BeMn2O4 (Pnma) | r2SCAN+U | volume: 9.6 Å³ per atom
YScO3 (R32, No. 155) | r²SCAN | volume: 13.1 Å³ per atom
Fr2Ba2SbAs (Pmma, No. 51) | r²SCAN | volume: 50.5 Å³ per atom
TiPtBe (Pnma, No. 62) | r²SCAN | volume: 13.6 Å³ per atom
KAg3TiTe4 (P-43m) | r²SCAN | volume: 34.5 Å³ per atom
NdCo4B4 (P42/n, No. 86) | GGA-PBE | volume: 10.5 Å³ per atom; vs experiment: volume 10.61 Å³/atom (diffraction)
CoReF6 (R-3) | GGA-PBE | volume: 14.0 Å³ per atom
CeRhGe (Pnma, No. 62) | r²SCAN | volume: 19.5 Å³ per atom; vs experiment: volume 19.69 Å³/atom (diffraction)
Ce2RuAl3 (R-3m) | GGA-PBE | volume: 19.5 Å³ per atom
PbPtSe (Pca21) | r2SCAN+rVV10 | volume: 21.8 Å³ per atom
LiGdSiS4 (I222, No. 23) | r²SCAN | volume: 20.7 Å³ per atom
SnBi2 (R3m) | r²SCAN | volume: 37.9 Å³ per atom